Calculated properties

Formula; Space group; Functional; Result; experiment
cubic ordered Hg0.25Zn0.75Te; P-43m, #215; r2SCAN; "theoretical E_g^dir 1.09 eV; theoretical E_gap with SO coupling 0.83 eV"; -
monoclinic Cl5 Rh1 Sn1; P21/c, #14; HSEsol; "theoretical E_g^dir 3.33 eV; volumetric mass density 2.99 g cm⁻³; signed distance to the hull of all other phases (positive above) -8 meV per atom"; -
rhombohedral Ge3 K2 Sr14 Te9; R3, #146; HSE06; "theoretical E_g^dir 1.65 eV; theoretical E_gap with SO coupling 1.55 eV"; -
ZnSiP2; Pna21; HSE06; theoretical E_g^dir 2.22 eV; ZnSiP2 (chalcopyrite, I-42d): smallest direct gap 2.98 eV (A transition, pseudodirect material)
B3 ZnO; -; HSE06; theoretical E_g^dir 2.41 eV; band gap 3.27 eV (zinc blende)
MgSnSe3; Fddd; HSE06; theoretical E_g^dir 0.51 eV; -
orthorhombic As1 B3 O6; P212121, #19; HSE06; theoretical E_g^dir 6.71 eV; -
tetragonal LaNbO4; -; HSE06; "theoretical E_g^dir 5.93 eV; theoretical E_gap with SO coupling 5.88 eV; volumetric mass density 5.80 g cm⁻³; signed distance to the hull of all other phases (positive above) -84 meV per atom"; "LaNbO4 (monoclinic fergusonite, C2/c): band gap 4.35 eV (powder, UV-vis diffuse reflectance); LaNbO4 (monoclinic, C2/c): density 5.906 g/cm³ (powder, X-ray density, XRD unit cell)"
cubic Ba2 Bi1 In1 O6; Fm-3m, #225; HSE06; "theoretical E_g^dir 0.88 eV; theoretical E_gap with SO coupling 0.90 eV"; -
Rb2CuTaSe4; Fddd; r²SCAN+rVV10; theoretical E_g^dir 2.38 eV; -
NaScHf2S6; C2/m; HSE06; "theoretical E_g^dir 2.88 eV; theoretical E_gap with SO coupling 2.27 eV"; -
Y4Bi2ScInS12; C2/c; HSE06; "theoretical E_g^dir 2.02 eV; volumetric mass density 4.34 g cm⁻³"; -
orthorhombic Au2 Ba1 Se4 Si1; I222, #23; HSE06; theoretical E_g^dir 1.55 eV; -
La3AsSe3; R3c; HSE06; "theoretical E_g^dir 1.43 eV; theoretical E_gap with SO coupling 1.35 eV"; -
Ba9H2F16; I4/mmm; HSE06; theoretical E_g^dir 4.36 eV; -
tetragonal Ag1 As2 In3 S2; P-4m2, #115; HSE06+D3; "theoretical E_g^dir 0.79 eV; theoretical E_gap with SO coupling 0.73 eV; volumetric mass density 5.42 g cm⁻³; signed distance to the hull of all other phases (positive above) 43 meV per atom"; -